Computed values

LiHg2BSe4 (space group I-4), +3% biaxial strain in the (001) plane, other dimensions held by DFT (PBEsol) → theoretical minimum direct band gap 0.622 eV
Ag2 Cd1 Cl6 Pb1 (space group R3) by GW (G0W0@r2SCAN) → theoretical minimum direct band gap 4.659 eV
Br1 Cs2 Hf1 I5 (space group I4mm) by rev-vdW-DF2 → theoretical minimum direct band gap 2.183 eV
F6 Zn1 Zr1 (space group R$\bar{3}$) by DFT (r2SCAN) → theoretical minimum direct band gap 6.796 eV
Sn2SSe3 (space group C2) by r2SCAN+D3(BJ)-ATM → theoretical minimum direct band gap 1.692 eV
Cd3 Cl3 P1 (space group Pm) by DFT (LDA) → theoretical minimum direct band gap 1.014 eV
Ba2 O6 S1 Sr1 (space group Fm$\bar{3}$m), at 4.5 GPa by hybrid DFT (HSE06) → theoretical minimum direct band gap 5.767 eV
YIn2AlN4 (space group Pm) by hybrid DFT (HSE06) → theoretical minimum direct band gap 2.036 eV
Cd5 S1 Se1 Te3 (space group R3m) by HISS → theoretical minimum direct band gap 1.330 eV, hole eff. mass (directional harmonic avg.) 0.291 mₑ
monoclinic wolframite ScNbO$_4$, +3% biaxial strain in the (001) plane by r2SCAN-L → theoretical minimum direct band gap 3.566 eV; vs experiment: ScNbO4 (P2/c): optical gap = 4.8 eV (from a fit with excitons, not a Tauc plot, at room temperature, by diffuse reflectance, on a powder)
As5 Ga5 In1 P1 (space group Pmm2) by r2SCAN50 → theoretical minimum direct band gap 3.547 eV
Al2 Ba1 S4 (space group I422) by rSCAN → theoretical minimum direct band gap 4.223 eV; vs experiment: Al2 Ba1 S4 (cubic, Pa-3): band gap = 4.1 eV